First-principles data

1. CuInSe4Si (I-4): MACE-MPA-0 (machine-learned potential) bulk modulus 32 GPa
2. Al2S2Se2Zn (P2): LDA+U energy of mixing from ZnAl2Se4 and ZnAl2S4 in the P-42m structure 6.514 meV/atom
3. MgSnTe4Zn2 (C2/m), at the lattice parameters of CdSnZn2Te4: r²SCAN mean distance to the nearest neighbour 2.940 Å, mean distance from the Mg site to its 6 nearest neighbours 3.012 Å
4. F6HfNa2 (P-62m): GGA-PBEsol lowest optical phonon at the zone centre (negative if imaginary) 56.57 cm⁻¹, mean electronic relative permittivity 2.381, long-wavelength refractive index (mean over directions) 1.543, birefringence (extraordinary less ordinary index) 0.053
5. CoCu2Se4Si (I-42m): GGA-PBEsol (remark: not the ground state) volume 20 Å³/atom
6. LaPtGe2Si (I4mm): OFR2 density of states within about 0.2 eV of the Fermi level 0.268 states/eV per atom
7. InGa5AlP7 (R3m): GGA-PBEsol (remark: doubtful) mean electron mass 0.18 m_e
8. NbSiV (P4/nmm): GGA-PBEsol phonon-limited resistivity at 300 K 22 μΩ cm
9. As4Ge2HgMg (I-4), +2.4% [001] uniaxial strain: r2SCANh computed smallest direct gap 0.811 eV, energy relative to the unstrained cell 2.258 meV/atom, uniaxial stress, positive in tension 1.252 GPa
10. GeSe12Si3Sn4 (P1): rVV10 volume 28 Å³/atom
11. Ga2S2Te2Zn (P1): HSE computed band gap 2.3 eV
12. Cu2GaGeLa2 (P-6m2): r²SCAN density 6.763 g/cm³, mean distance to the nearest neighbour 2.726 Å, lattice constant a 4.285 Å, lattice constant c 8.450 Å, mean distance from the Ga site to its 3 nearest neighbours 2.474 Å
13. CuP2SbTi2 (Pmm2): r²SCAN computed band gap 0.0 eV
14. Cs2ZnCl3F2 (Amm2): r²SCAN mean distance from Cl to its nearest neighbour 2.385 Å
15. Pb4Se3Te (Pmmm): r²SCAN energy of formation -0.6 eV/atom
16. PdTa (P4/nmm), +3% biaxial strain parallel to (001): HISS (remark: without LO-TO splitting) top optical phonon 198 cm-1
17. Au3SiF7 (Cm): GGA-PBEsol energy of formation -1.6 eV/atom
18. InAl2PAs2 (I-4m2), at 3 GPa: r²SCAN lattice constant a 4.011 Å, lattice constant c 17.03 Å, density 4.237 g/cm³, mean distance to the nearest neighbour 2.428 Å, shortest distance from As to its first shell of neighbours 2.422 Å, longest distance from As to its first shell of neighbours 2.574 Å
19. wurtzite-stannite Ag2S4SiZn, +2% biaxial strain parallel to (001): HSE computed smallest direct gap 2.526 eV; vs experimental value: unstrained Ag2S4SiZn (Pc): optical gap 3.28 eV (at an unstated temperature, by diffuse reflectance spectroscopy)
20. Ag3AsS4 (Pmn2_1): HSE density 4.742 g/cm³, mean distance to the nearest neighbour 2.321 Å, lattice constant a 7.919 Å, lattice constant b 6.993 Å, lattice constant c 6.661 Å, mean distance from As to its 4 nearest neighbours 2.187 Å; vs experimental value: a = 7.801, b = 6.973, c = 6.567 Å (diffraction, on the paper's own axes)
21. CaCuGaPd (R3m): r²SCAN density of states within about 0.2 eV of the Fermi level 0.428 states/eV per atom, mean Fermi velocity 7.836 10⁵ m/s, Drude plasma energy (mean over directions) 6.525 eV, Drude plasma energy (in the basal plane) 7.484 eV, Drude plasma energy (along c) 3.966 eV, resistivity times mean free path, ρλ (mean over directions) 10.58 10⁻¹⁶ Ω m²
22. Ni3Sn4 (C2/m), at 5 GPa: TPSS computed band gap 0.0 eV; vs experimental value: Ni3Sn4 (C2/m) at ambient pressure: band gap 0 eV (metallic, no gap)
23. Ta4Cr3 (I4/mmm): GGA-PBEsol elastic constant C33 355.3 GPa, elastic constant C44 37.16 GPa, Poisson's ratio (Hill average) 0.394, longitudinal speed of sound in a polycrystal 4.617 km/s, transverse speed of sound in a polycrystal 1.933 km/s, elastic Debye temperature 264.9 K
24. BaMgGa3 (I-4m2): r2SCAN+rVV10 energy of formation -0.5 eV/atom
25. Nb5CN4 (P-6m2): TM density of states within about 0.2 eV of the Fermi level 0.309 states/eV per atom
26. MoSTe3Ti (Cm): rVV10 volume 25 Å³/atom
27. InK3P2 (Ibam): r²SCAN (remark: doubtful) static permittivity 12
28. GaAlN2 (Pmmn), -1% biaxial strain in the (100) plane: r²SCAN lattice constant a 2.933 Å, lattice constant b 4.087 Å, lattice constant c 5.796 Å, density 5.962 g/cm³, mean distance to the nearest neighbour 2.028 Å, shortest distance from N to its first shell of neighbours 2.015 Å
29. AgAlS2 (R-3m): GGA-PBEsol volume 19 Å³/atom; vs experimental value: AgAlS2 (P3m1): volume 18.14 Å³/atom (diffraction)
30. CoIn2Sc3 (P4/mmm): WC density of states within about 0.2 eV of the Fermi level 0.534 states/eV per atom, spin polarisation near the Fermi level -1.45 %, largest spin moment on one atom 0.793 μB
31. CaPbF6 (R-3): PBEsol+D3 (remark: doubtful: it relaxed to a cell whose proportions differ from the given one's by over 8%) energy of formation -2.8 eV/atom
32. AlBiSe2 (C2/c): HSE volume 25 Å³/atom